{"compound": "Al2CuPdTa2", "space_group": "C2/m, monoclinic", "method": "HSE03", "frequency of the lowest Γ-point optical mode (negative values denote imaginary frequencies) [cm⁻¹]": 78.21}
{"compound": "red P2Zn", "system": "-1.5% uniaxial deformation along [001]", "method": "r2SCAN", "frequency of the lowest Γ-point optical mode (negative values denote imaginary frequencies) [cm⁻¹]": 60.11, "average ε∞": 9.040, "isotropically averaged refractive index n(λ → ∞)": 3.007, "experiment": "unstrained P2Zn (P41212): refractive index 3.28 (single crystal, at 632.8 nm, in the basal plane, 293 K)"}